DFT results

[a learned potential, at 300 K with vibrations, on a structure that the potential relaxed and DFT didn't] Sc2ZrS5 in C2/m, No. 12: vibrationally corrected equilibrium volume at room temperature (machine learning interatomic potential) = 21.83 Å³ per atom
[a learned potential, at 300 K with vibrations, on a structure that the potential relaxed and DFT didn't] LiNd4Ga6Al6 in Im-3m, No. 229: vibrationally corrected equilibrium volume at room temperature (machine learning interatomic potential) = 20.03 Å³ per atom
[a learned potential, at 300 K with vibrations, on a structure that the potential relaxed and DFT didn't] chromium(IV) oxide in Pbcn, No. 60: vibrationally corrected equilibrium volume at room temperature (machine learning interatomic potential) = 9.35 Å³ per atom [lab value: CrO2 (P42/mnm): volume 9.50 Å³/atom (diffraction)]
[a learned potential, at 300 K with vibrations, on a structure that the potential relaxed and DFT didn't] TaRe4Al4 in I4/mmm, No. 139: vibrationally corrected equilibrium volume at room temperature (machine learning interatomic potential) = 14.72 Å³ per atom
[a learned potential, at 300 K with vibrations, on a structure that the potential relaxed and DFT didn't] PON in I-43m: vibrationally corrected equilibrium volume at room temperature (machine learning interatomic potential) = 18.13 Å³ per atom
[a learned potential, at 300 K with vibrations, on a structure that the potential relaxed and DFT didn't] CuSn in P63/mmc: vibrationally corrected equilibrium volume at room temperature (machine learning interatomic potential) = 18.72 Å³ per atom [lab value: volume 19.33 Å³/atom (diffraction)]